Computed values

According to MS2, orthorhombic Pb2ZrSnO6 (Amm2, No. 38) has a calculated direct gap Eg,dir of 2.626 eV.
When Bi2Te3 (R-3m) is measured, the smallest direct gap is 0.18 eV. According to mBJ, rhombohedral Bi2Te3 (R-3m, No. 166) has a calculated direct gap Eg,dir of 0.532 eV.
At the HSE03 level, tetragonal CaMnAsBi (I4/mmm, No. 139) ((001) in-plane biaxial strain of +4.5%, no out-of-plane cell relaxation) (remark: doubtful: the step to a band edge, which was taken from another method's bands, may not hold here) shows a calculated direct gap Eg,dir of 0.464 eV.
At the HSE06@PBE level, trigonal ordered GaSe0.25S0.75 (P3m1, No. 156) shows a calculated direct gap Eg,dir of 2.233 eV.
According to LDA, orthorhombic CsPbBr3 has a calculated direct gap Eg,dir of 2.736 eV.
In experiments on Cs2HfCl6 (Fm-3m), the optical gap is 5.6 eV (powder, photoluminescence excitation maximum of the intrinsic 375 nm emission). According to HSE06@PBE, cubic Cs2HfCl6 (Fm-3m, No. 225) has a calculated direct gap Eg,dir of 5.828 eV.
According to PBE, monoclinic ScGaAl2N4 (Pm, No. 6) (+2.25% [010] uniaxial strain) has a calculated direct gap Eg,dir of 3.081 eV.
At the HSE06@PBE level, an isolated sheet of InSbS3 (keeping the InSbSe3 lattice) shows a calculated direct gap Eg,dir of 1.859 eV.
At the GFN1-xTB (tight binding) level, monoclinic ordered MoS0.75Se1.25 (Pm, No. 6) (-1% [100] uniaxial strain) (remark: doubtful: it relaxed to a cell whose proportions differ from the given one's by over 8%) shows a calculated direct gap Eg,dir of 1.198 eV.
According to optB88-vdW, an isolated sheet of SnSSe (uniaxial strain εxx = +1.2%, x ∥ shortest lattice vector) has a calculated direct gap Eg,dir of 1.309 eV.
At the HSE06@PBE level, orthorhombic Mg2ZnO3 (Immm, No. 71) (+1% (010) biaxial strain) shows a calculated direct gap Eg,dir of 4.796 eV.
At the LDA level, monoclinic Mo4S6SeTe (Pm, No. 6) (at 4 GPa) shows a calculated direct gap Eg,dir of 1.015 eV.
In experiments on unstrained TiO2 (anatase, I41/amd), the smallest direct gap is 3.5 eV. According to HSE06, orthorhombic TiO2 (Pca2_1, No. 29) (keeping the HfO2 lattice) has a calculated direct gap Eg,dir of 3.462 eV.
At the WC level, monoclinic SrLa2P2Cl2 (Cc, No. 9) (+1% (001) biaxial strain) shows a calculated direct gap Eg,dir of 1.059 eV.
According to GW (G0W0 from PBEsol), orthorhombic ordered AlP0.5As0.5 (Pmn2_1, No. 31) has a calculated direct gap Eg,dir of 2.015 eV.
At the HSE06@PBE level, rhombohedral ordered Si0.5Ge0.5 (R3, No. 146) shows a calculated direct gap Eg,dir of 0.971 eV.